Experimentally, CsDyZnTe3 (Cmcm) has a = 4.384, b = 16.709, c = 11.619 Å (153 K, diffraction, on the paper's own axes). Within r2SCAN+D3, CsDyZnTe3 (Cmcm) is found to have a lattice constant a of 4.377 Å, a length of lattice vector b of 16.798 Å and a lattice constant c of 11.610 Å.
Within DFT (r2SCAN), chalcopyrite AgFeSe2 (I-42d, #122) is found to have a lattice constant a of 5.914 Å and a lattice constant c of 10.972 Å.
As measured, Nd3Te4 (I-43d) has a = 9.43 Å (diffraction). Th3P4-type Nd3Te4 was studied in DFT-PBEsol, where its lattice constant a equals 9.384 Å.
Experiment gives HfGeO4 (I41/a) a = 4.862, c = 10.497 Å. Within AM05, scheelite HfGeO4 is found to have a lattice constant a of 4.848 Å and a lattice constant c of 10.484 Å.
Measurements on NbPt3 (P21/m) find b = 5.537 Å (on the paper's own axes). beta-NbPt3 was studied in revPBE, where its lattice constant a equals 4.946 Å, its length of lattice vector b equals 5.625 Å, its lattice constant c equals 9.430 Å and its unit cell parameter beta equals 100.67 degrees.
Experimentally, TaN (Fm-3m) has a = 4.336 Å (δ, NaCl type, 298 K). Within rev-vdW-DF2, rock-salt TaN is found to have a lattice constant a of 4.401 Å.
Experiment gives CoPS3 (C2/m) a = 5.899, b = 10.214, c = 6.666 Å (298 K, synchrotron powder XRD, on the paper's own axes). CoPS3 (C2/m, #12) was studied in vdW-DF-cx, where its lattice constant a equals 5.781 Å, its length of lattice vector b equals 9.958 Å, its lattice constant c equals 6.209 Å and its unit cell parameter beta equals 107.53 degrees.
Experiment gives InF3 (R-3c) a = 5.41, c = 14.377 Å (diffraction). Within LAK, InF3 (R-3c, #167) is found to have a lattice constant a of 5.208 Å and a lattice constant c of 14.746 Å.
In the lab, NbCo2 (Fd-3m) shows a = 6.76 Å (C15). Within DFT (LDA), C15 NbCo2 (Fd-3m, #227) is found to have a lattice constant a of 6.589 Å.
In the lab, Tl2Ba2CaCu2O8 (I4/mmm) shows a = 3.85 Å (Tl-2212, single crystal, self-flux grown, nominal oxygen content). Within optB88-vdW, Tl-2212 (Tl2Ba2CaCu2O8) is found to have a lattice constant a of 3.866 Å and a lattice constant c of 30.013 Å.
Within RPBE, Ba6Al4(B6O13)(B6O14)(BO3)2 (P-1, #2) is found to have a lattice constant a of 7.184 Å, a length of lattice vector b of 14.335 Å, a lattice constant c of 15.034 Å, an interaxial angle alpha of 87.18 degrees, a unit cell parameter beta of 88.79 degrees and a γ of 84.44 degrees.
MgGa2S4 (C2/c, #15) was studied in HSE06+D3, where its lattice constant a equals 12.550 Å, its length of lattice vector b equals 22.360 Å, its lattice constant c equals 6.341 Å and its unit cell parameter beta equals 108.76 degrees.
When Ba4Ru3O10 (Cmce) is measured, a = 5.776, b = 13.271, c = 13.083 Å (single crystal, 295 K, single-crystal X-ray diffraction, on the paper's own axes). Ba4Ru3O10 (Cmce, #64) was studied in revPBE+D3, where its lattice constant a equals 5.771 Å, its length of lattice vector b equals 13.267 Å and its lattice constant c equals 13.113 Å.
When Tl2TeI6 (P21/c) is measured, a = 7.765, b = 8.174, c = 13.756 Å (X-ray powder diffraction, on the paper's own axes). Tl2TeI6 (P21/c, #14) was studied in MS2, where its lattice constant a equals 7.779 Å, its length of lattice vector b equals 8.589 Å, its lattice constant c equals 13.553 Å and its unit cell parameter beta equals 124.36 degrees.
As measured, Na3VB6O13 (P212121) has a = 7.736, b = 10.188, c = 12.57 Å (273 K, diffraction, on the paper's own axes). Na3VB6O13 (P212121, #19) was studied in DFT (r2SCAN), where its lattice constant a equals 7.657 Å, its length of lattice vector b equals 10.181 Å and its lattice constant c equals 12.463 Å.
In experiments on V2C (Pbcn), a = 4.567, b = 5.744, c = 5.026 Å (diffraction, on the paper's own axes). V2C (Pbcn) was studied in MS2, where its lattice constant a equals 4.502 Å, its length of lattice vector b equals 5.735 Å and its lattice constant c equals 4.988 Å.
In experiments on CdSe (P63mc), a = 6.05 Å. Within optB86b-vdW, cadmoselite (CdSe) is found to have a lattice constant a of 4.338 Å and a lattice constant c of 7.092 Å.
In the lab, CoP (Pnma) shows a = 5.6 Å (oP8, on the paper's own axes). orthorhombic CoP was studied in MS2, where its lattice constant a equals 5.024 Å, its length of lattice vector b equals 3.268 Å and its lattice constant c equals 5.511 Å.
Measurements on CuP2 (P21/c) find a = 5.8, b = 4.806, c = 7.526 Å (X-ray diffraction, on the paper's own axes). Within vdW-DF2, CuP2 (P21/c, #14) (remark: it relaxed far from the starting structure) is found to have a lattice constant a of 5.756 Å, a length of lattice vector b of 5.101 Å, a lattice constant c of 8.094 Å and a unit cell parameter beta of 108.39 degrees.
Sr(OH)2 (Pnma, #62) was studied in LAK, where its lattice constant a equals 9.893 Å, its length of lattice vector b equals 3.946 Å and its lattice constant c equals 6.098 Å.
Measurements on Cs2CdSn3Se8 (P212121) find a = 7.934, b = 12.734, c = 18.539 Å (293 K, diffraction, on the paper's own axes). Cs2CdSn3Se8 (P212121) was studied in vdW-DF2, where its lattice constant a equals 8.259 Å, its length of lattice vector b equals 13.269 Å and its lattice constant c equals 19.366 Å.
Experimentally, Tl3VS4 (I-43m) has a = 7.497 Å (cubic). Within rev-vdW-DF2, Tl3VS4 (I-43m) is found to have a lattice constant a of 7.545 Å.
As measured, V2CAs (P63/mmc) has a = 3.11, c = 11.3 Å (MAX phase). V2CAs (P63/mmc) was studied in SCAN, where its lattice constant a equals 3.091 Å and its lattice constant c equals 11.258 Å.
When LiOH (P4/nmm) is measured, a = 3.553, c = 4.348 Å. LiOH (P4/nmm, #129) was studied in revPBE (remark: it relaxed far from the starting structure), where its lattice constant a equals 3.645 Å and its lattice constant c equals 5.480 Å.